Calculated properties

An ordered alloy with boron at a site fraction x = 1/8 on the aluminum sublattice of Al1 N1 (space group P6₃mc, No. 186) (wurtzite-type, uncharged Al₇BN₈ cell in space group P3m1, under pure shear stress along [-12-10] on (10-10), remaining stresses relaxed) was studied in r2SCAN (remark: past the peak, where the crystal may have given way), where its true shear stress at a shear strain of 13% equals 12.5 GPa.
Within DD-r²SCAN, a W_Hf center in monoclinic HfO₂ (space group P2₁/c, No. 14) (total magnetic moment 2 μB for q = -2 and 1 μB for q = -3, metastable configuration at q = -2) (remark: one charge is never the lowest (negative U); the same atoms are lower as another defect; from an extrapolated curve; such values missed their lab check) is found to have a reorganization energy in charge state -3, from the optimized geometry of charge state -2 of 2.99 eV.
The reaction N-SiH2I* + NH2 → N-SiHI* + NH3 (hydrogen abstraction by a radical; following N-H* + SiH2I2 → N-SiH2I* + HI; the grafted Si is bonded to one NH of the surface) on β-Si3N4(0001) with 6.0 NH2 and 6.0 NH per nm² (1.50 nm² cell) was studied in r²SCAN+rVV10, where its highest occupied level of the slab relative to the vacuum level before the reaction equals -4.80 eV, its E_LUMO − E_vac of the slab before reaction equals -0.94 eV and its change in the slab's outward dipole per supercell on going from the initial surface to the saddle point equals 0.18 e Å.
monoclinic Bi5 Cu4 S10 (space group C2/m, No. 12) (crystal structure from r²SCAN, cell edges b, c, a in order of increasing length) was studied in LAK + Boltzmann transport with a constant mean free path (remark: not checked against measurements), where its orbital contribution to the transverse MR ratio (3-axis avg., B·λ = 100 T·nm) equals 3.6 %, its orbital contribution to the transverse MR ratio (3-axis avg., B·λ = 1000 T·nm) equals 87 %, its longitudinal Lorentz-force magnetoresistance Δρ/ρ0 (three-axis mean, B × mean free path = 100 T nm) equals 1.9 % and its longitudinal Lorentz-force magnetoresistance Δρ/ρ0 (three-axis mean, B × mean free path = 1000 T nm) equals 30 %.
Within ωB97M-V//PBE0-D3(BJ), the gas-phase reaction SiH3(OiPr) → SiH3 + OiPr (remark: not checked against measurements) is found to have a bond strength as the dissociation enthalpy at T = 298 K of 465.0 kJ mol⁻¹, a Gibbs free energy of reaction at 298 K and 1 bar of 418 kJ mol⁻¹, a Gibbs free energy of reaction at 500 K and 1 bar of 384 kJ mol⁻¹ and a Gibbs free energy of reaction at 700 K and 1 bar of 351 kJ mol⁻¹.
Within rev-vdW-DF2, P_Se defect in a free-standing 2H-WSe₂ monolayer (remark: such values missed their lab check) is found to have an ε(-/0) − Ev of 0.39 eV, an Ec − ε(-/0) of 1.21 eV and an ε(0/-1) − E_vac of -4.93 eV.
CH₃CH* + O* -> CH₃C* + OH* on Ru (10-15) was studied in rev-vdW-DF2, where its C-H bond length in the transition state (breaking bond) equals 1.48 Å, its dTS(H-O), forming bond equals 1.18 Å, its ν‡ (magnitude of the imaginary frequency, fixed slab) equals 1206 cm^-1, its net charge on the adsorbate at the saddle point (Bader partitioning) equals -0.99 e and its ZPE(TS) − ZPE(reactant state) equals -0.15 eV.
Within DD-RSH-CAM, C on Ta's site in Ta3N5 (space group Cmcm) (on the 8f site with 6 N neighbours at a mean 2.09 Å) is found to have a nearest-neighbour C–N distance, charge state +3 of 1.44 Å, a distance of the C atom from the lattice site, charge +3 of 0.73 Å, a nearest-neighbour C–N distance, charge state -1 of 1.37 Å and a distance of the C atom from the lattice site, charge -1 of 1.11 Å.
one Pt atom on free-standing monolayer h-BN with a four-atom hole (one N and its three neighbours) whose 6 rim atoms each carry one H was studied in r²SCAN+rVV10 (remark: not checked against measurements), where its ΔE‡ for passage through the sheet, relative to the landing site equals 1.10 eV.
The reaction [C3H7O]* + Hf(NMe2)4 → NMe2* + [C3H7O]Hf(NMe2)3 (Hf(NMe2)4 = tetrakis(dimethylamido)hafnium) at a full inhibitor layer of isopropanol (bound by iPrOH → C3H7O* + ½ H2; 4.0 per nm²), less one molecule per cell, on clean W(110) (in-plane cell area 1.48 nm²) was studied in optB88-vdW//r²SCAN+rVV10 (remark: not checked against measurements), where its reaction energy before product desorption, relative to the separated reactants equals -0.80 eV and its reaction energy including product desorption, relative to the separated reactants equals -0.11 eV.
the gas-phase reaction Al(CH3CH(CH3)O)(CH3)2 + B(OH)(OSiH3)2 → Al(OB(OSiH3)2)(CH3CH(CH3)O)(CH3) + CH4 (second reactant: a molecular model of boron's hydroxyl; surface modeled: silica) was studied in transition-state theory with Eckart tunneling on ωB97M-V//ωB97X-D3(BJ) (remark: not checked against measurements; overstated, as the saddle lies below the reactants), where its common logarithm of the high-pressure limiting rate coefficient in cm³ molecule⁻¹ s⁻¹ at 100 °C equals -16.1, its common logarithm of the high-pressure limiting rate coefficient in cm³ molecule⁻¹ s⁻¹ at 200 °C equals -16.4, its common logarithm of the high-pressure limiting rate coefficient in cm³ molecule⁻¹ s⁻¹ at 300 °C equals -16.5 and its common logarithm of the high-pressure limiting rate coefficient in cm³ molecule⁻¹ s⁻¹ at 400 °C equals -16.6.
Within PBEsol ΔSCF on r²SCAN+rVV10 geometries, an N atom (in C8H25N4Sn; bonded to 2 C and Sn, and to Ga of the surface) of reacted Sn(NMe2)4 (turned into C8H25N4Sn (with H from the slab, on Ga and O)) on OH-terminated amorphous InGaZnO₄ (6.9 OH nm⁻²) (adsorbed at an areal density of 0.86/nm²) (remark: its lab check passed, but had no case like this; one small patch, and a learned potential made the glass; the surface is metastable, as it has a lower form; other products may be lower) is found to have a N 1s core ionization energy (relative to the vacuum level of the surface with no adsorbate, calibrated using one experimental peak) of 404.05 eV.
Within PBE0-D3(BJ) on r²SCAN+rVV10 geometries, the reaction Si-N + H2O → Si-OH + H-N of one molecule with one Si-N bond in glassy Hf₂Si₂O₅N₂ (one representative 1.69 Å bond, attacked Si coordinated by 2 O and 2 N, leaving N by 3 Si at 120° and 151° to that bond) (remark: barely checked against measurements; a learned potential made the glass; other bonds change too; probably about 0.2 eV too low, to judge by coupled cluster on molecules; the search is unsure in glasses with a metal; the attacked bond doesn't fully break) is found to have a reaction barrier measured from the free molecule and the empty glass of 1.62 eV.
MoOF4 (space group P21/c) was studied in rev-vdW-DF2 (remark: has imaginary modes), where its cell volume per atom equals 15 Å3/atom. In the lab, it shows a volume of 15.25 Å³/atom (diffraction).
Within PBEsol, a rutile TiO₂ supercell (8 formula units) with 1 Al substituting for Ti and 1 F for O (film orientation: (101), in-plane lattice: clamped to RuO₂, space group: P1, configuration: lowest in energy found, axes: ideal rutile cell) (remark: not checked against measurements; for one orientation of the dopants; undoped rutile TiO2 comes out much too soft; includes local shifts around the defects) is found to have a polar displacement parallel to a averaged over titanium sites of 0.014 Å, a mean Ti polar displacement ⟨ub⟩ of 0.014 Å, a c component of the average Ti polar displacement of 0.054 Å and a P_ionic from formal oxidation states of 9.8 μC/cm2.
the gas-phase addition MoO2F2 + HCl → MoO(OH)ClF2 was studied in transition-state theory with Eckart tunneling on CCSD(T)//ωB97X-D3(BJ) (remark: not checked against measurements; part of the path wasn't followed, so the barrier may be higher; may be far slower at low pressure; its basis overbinds saddles with such heavy atoms, so the barrier is probably too low), where its common logarithm of the high-pressure limiting rate coefficient in cm³ molecule⁻¹ s⁻¹ at 100 °C equals -21.9, its common logarithm of the high-pressure limiting rate coefficient in cm³ molecule⁻¹ s⁻¹ at 200 °C equals -20.1, its common logarithm of the high-pressure limiting rate coefficient in cm³ molecule⁻¹ s⁻¹ at 300 °C equals -18.9 and its common logarithm of the high-pressure limiting rate coefficient in cm³ molecule⁻¹ s⁻¹ at 400 °C equals -18.0.
the [Ag(C₅H₇O₂)(H₂O)] species in an aqueous medium (linear, singlet, ligand bound by 1 C; ligand, in any protonation state: acetylacetonate) was studied in ωB97M-V/SMD//B3LYP-D4 with no outer waters, where its Ag charge in Knizia's intrinsic atomic orbital scheme equals 0.72 e, its intrinsic atomic orbital charge on the acetylacetonate ligand equals -0.82 e, its intrinsic atomic orbital (IAO) charge of the aqua ligand equals 0.10 e and its maximum hydrogen IAO charge equals 0.437 e.
Within ωB97X-D3(BJ), gaseous AsCl2(OEt) (name: dichloro(ethoxy)arsine) is found to have a stockholder (Hirshfeld) charge on As of 0.41 e, a partial charge per Cl atom (Hirshfeld) of -0.15 e and a Hirshfeld fragment charge of the ethoxido ligand of -0.12 e.
Within r²SCAN ΔSCF, a Mg_Zn-Liᵢ pair in zincite (ZnO) (charge +1, atom: Li with 3 O at 1.92 to 1.93 Å and 6 Zn at 2.39 to 2.48 Å, part of the defect) (remark: such values missed their lab check, which had only other elements) is found to have a Li 1s binding energy minus that of lithium substituting for zinc in charge state -1 of 2.65 eV, an initial-state component of the Li 1s XPS chemical shift, referenced to lithium substituting for zinc in the -1 charge state of 3.03 eV and a final-state contribution to the Li 1s core-level shift relative to Li on the Zn site in charge state -1 of -0.38 eV.
Within B2GP-PLYP-D3(BJ)//ωB97X-D3(BJ), gaseous Ru(allyl)I(CO) (name: (allyl)(carbonyl)iodoruthenium) (remark: not checked against measurements) is found to have a vertical ionization potential of 8.42 eV, an AIE of 8.11 eV and an adiabatic electron affinity of 1.81 eV.
Within r²SCAN ΔSCF, an O atom (neighbours Zn at 1.92 Å (which has 4 O), Zn at 1.98 Å (4 O), In at 2.18 Å (6 O), In at 2.20 Å (6 O)) in amorphous oxide of In and Zn in the atomic ratio 1:5 (undefected host, quenched structure no. 1) (remark: not checked against measurements; a learned potential made the glass) is found to have a core-electron binding energy shift ΔCEBE of O 1s from the O mean in the defect-free film of -0.23 eV.
Within ωB97M-V/SMD//B3LYP-D4, the first transition state in the aqueous cleavage of the Ga-O bond of Ga(OH)2(H2O)-OIn(OH)2(H2O) (a cluster model of an oxide of In, Ga, Zn or Sn, such as IGZO or ITO) by H2O2 (keeping its O-O bond) (3 further explicit waters, etchant at 1 mol/L, a path on which the metal first binds the new group; at this point: Ga-O forms and H transfer) is found to have a Wiberg bond index of the Ga–O bond to the leaving group of 0.46, an IAO net charge q(Ga) of the central atom of 1.30 e, an IAO charge on the leaving O of -0.86 e and a Wiberg bond order (WBO) of the forming gallium–oxygen bond of 0.33.
gaseous Hf(SH)4 (name: tetrakis(sulfanyl)hafnium) was studied in PBE0-D3(BJ)//ωB97X-D3(BJ) (remark: not checked against measurements), where its vertical ionization potential equals 9.49 eV, its AIE equals 9.00 eV, its vertical electron affinity equals 0.70 eV, its adiabatic electron affinity equals 1.25 eV and its VDE (anion) equals 1.66 eV.
The reaction O-H* + MoOCl4 → O-MoOCl3* + HCl on TiN(111) with θ(O) = 1 at the next N sites and θ(H) = 1/3 on top of the O (0.93 nm² surface unit cell, gas-phase pressure of 10 Pa) was studied in transition-state theory on rev-vdW-DF2//r²SCAN+rVV10 (remark: not checked against measurements; with estimated vibrations), where its EA (Arrhenius) for volatile product desorption at 250 °C equals 0.41 eV and its decadic logarithm of the rate constant for release of the gaseous product from the surface in s⁻¹ at 250 °C equals 11.0.
A Ga atom (neighbours O at 1.85, 1.95, 1.97 and 2.01 Å; nearest metal Ga at 2.88 Å; 1.67 Å from the defect) with the most spin in its sphere at an O vacancy (charge +1; the missing O was bonded to 3 Ga; nearest metals Ga at 1.7 Å, Ga at 1.9 Å, Ga at 2.5 Å, Ga at 3.0 Å and Ga at 3.5 Å) in non-crystalline Ga₂O₃ was studied in r2SCAN (remark: not checked against measurements; a learned potential made the glass; this method's Ga and In couplings were 30 to 70% too small in two measured radicals; the isotropic part lacks core polarization; this form is never the stable one in HSE06), where its A_iso(⁶⁹Ga) equals 1386 MHz, its principal hyperfine parameter Aii(⁶⁹Ga), smallest by absolute value equals 1331 MHz, its principal ⁶⁹Ga HFCC (middle in magnitude) equals 1333 MHz and its ⁶⁹Ga HFC tensor principal value of greatest magnitude equals 1495 MHz.
the RhSi(011) surface reaction cyclo[CH(SiH)CHCHCHCH]* → cyclo[CH(Si)CHCHCHCH]* + H* (MnP-type phase, silicon termination, unit cell with b < a < c) was studied in rev-vdW-DF2, where its Si-H bond length in the transition state (breaking bond) equals 2.14 Å, its ν‡ (magnitude of the imaginary frequency, fixed slab) equals 629 cm^-1, its net charge on the adsorbate at the saddle point (Bader partitioning) equals -0.68 e and its ZPE(TS) − ZPE(reactant state) equals -0.08 eV.
Within a collision-limit estimate on PBE0-D3(BJ), the gas-phase reaction InH2Me → InHMe + H (remark: not checked against measurements) is found to have a log10 of the upper limit to the high-pressure-limit rate constant (s⁻¹) at 200 °C of -14.9, a log10 of the upper limit to the high-pressure-limit rate constant (s⁻¹) at 300 °C of -9.4 and a log10 of the upper limit to the high-pressure-limit rate constant (s⁻¹) at 400 °C of -5.5.
the reaction RhCl(OH)(g) + e⁻ → Rh(OH)⁺(g) + Cl⁻(g) + e⁻ was studied in r²SCAN-D4//ωB97X-D3(BJ) (remark: not checked against measurements; a ground state's spin is unsure), where its minimum energy thermochemically required for the reaction at 0 K equals 8.38 eV.
the bcc Mo Σ11 (332)[1-10] symmetric tilt grain boundary containing Cu (replacing Mo at the most compressed boundary site, coverage of one solute atom per 0.93 nm²) was studied in r2SCAN (remark: this method missed its lab check), where its segregation energy relative to a substitutional site in bulk Mo (negative = favorable segregation) equals -0.13 eV.
The reaction Mo(PhEt)(PhEt·H)* + H2 → MoH(PhEt)(PhEt·H)* + H* (with that H on an atom that held the fragment) on amorphous SiO2 with 4.1 OH per nm², carrying the product of O-H* + Mo(PhEt)2 → O-Mo(PhEt)(PhEt·H)* (in-plane cell area 1.45 nm²) was studied in ωB97M-V//r²SCAN+rVV10 (remark: not checked against measurements; a product has no bond to the surface, and might desorb; a structure isn't fully relaxed; one patch of a glass that a learned potential made; other bonds change too; the precursor's own reaction is doubtful; the slab has a lower form), where its reaction energy before product desorption, relative to the separated reactants equals -0.09 eV.
Within B2GP-PLYP-D3(BJ)//ωB97X-D3(BJ), the gas-phase electron-impact dissociative ionization e + PH₂(NH₂) → PH(NH₂)⁺ + H + 2e (remark: not checked against measurements) is found to have a minimum energy thermochemically required for the reaction at 0 K of 10.44 eV.
Within LAK on r²SCAN geometries, an In atom (bonded to 5 O; 3.10 Å from the defect) at an O vacancy holding one H (charge -1; as H on metal; the missing O was bonded to 1 In and 2 Ga; nearest metals Ga at 1.9 Å, Ga at 2.1 Å, In at 2.2 Å, In at 3.5 Å and Ga at 3.7 Å) in amorphous oxide of In and Ga in the atomic ratio 1:1 (remark: such values missed their lab check, which had only other elements; a learned potential made the glass; metals trap two of the electrons, and in HSE06 such forms are almost never as stable as charge +1) is found to have a ¹¹⁵In quadrupole coupling C_Q (eQV_zz/h) of 312 MHz.